First-principles data

| Crystal | Space group | System | Theory | Result | measured |
|---|---|---|---|---|---|
| PtCu6 | #148 | - | EAM (force field) | bulk elastic modulus 145 GPa | - |
| CoPd3Ni4 | #139 | - | EAM (force field) | minimum optical phonon frequency ω_min at the Γ point (imaginary modes negative) 104.5 cm^-1 | - |
| PbBeZn2Te4 | P3m1 | - | LDA | hole eff. mass (directional harmonic avg.) 0.316 m_0 | - |
| potassium tetrachloroplumbate(II) | #12 | - | HSE06 | minimum first-shell coordination distance d_min of Cl 2.840 Å; maximum first-shell bond length around chlorine 3.309 Å | - |
| Cs4Au2PBi | #38 | on the lattice of Cs4Ag2PBi | DD-RSH-CAM | lowest photon energy hν with α ≥ 10 μm⁻¹ 2.170 eV; R(589 nm) 30.30 %; 589 nm refractive index 3.419; optical extinction coefficient at a wavelength of 589 nm 0.305; 193 nm refractive index 1.050; optical extinction coefficient at a wavelength of 193 nm 1.176 | - |
| AgCu | P4/mmm | +1% uniaxial strain along [100] | GGA-PBEsol | calculated bandgap 0.00 eV | - |
| Y3ScPt4Ag4 | #8 | +3.6% uniaxial strain along [100] | PET-MAD-S 1.6 (machine-learned potential) | V/N 19.9 Å3/atom | - |
| MnFe3Co2Pd4 | #25 | - | r²SCAN | calculated bandgap 0.00 eV | - |
| elpasolite cesium silver bismuth chloride | - | - | GGA-PBEsol | V/N 30.4 Å3/atom | volume 31.43 Å³/atom (293 K, diffraction) |
| CaRhO3 | Cmcm | - | HSE06 | net magnetization 0.20 μB per atom | - |
| MoNb2AlC3 | #160 | - | PET-OMat-S (machine-learned potential) | elastic constant C44 8.53 GPa; polycrystalline Poisson's ratio ν (Hill average) 0.395 | - |
| NbMoWReSe8 | #25 | +1.5% biaxial strain in the (010) plane | r²SCAN | near-Fermi-level density of states (DOS, window half-width ≈ 0.4 eV) 0.386 states/eV per atom | - |
| Mo2SSe3 | #25 | - | B3PW91 | calculated bandgap 1.90 eV | - |
| Au4Ag4Sn | #139 | - | r2SCAN+SOC | near-Fermi-level density of states (DOS, window half-width ≈ 0.2 eV) 0.270 states/eV per atom | - |
| LaCoNiGa5 | #12 | - | HSE06 | calculated bandgap 0.00 eV | - |
| Ag6Bi2SC4O16 | Fd-3 | - | HSE06 | calculated bandgap 0.00 eV | - |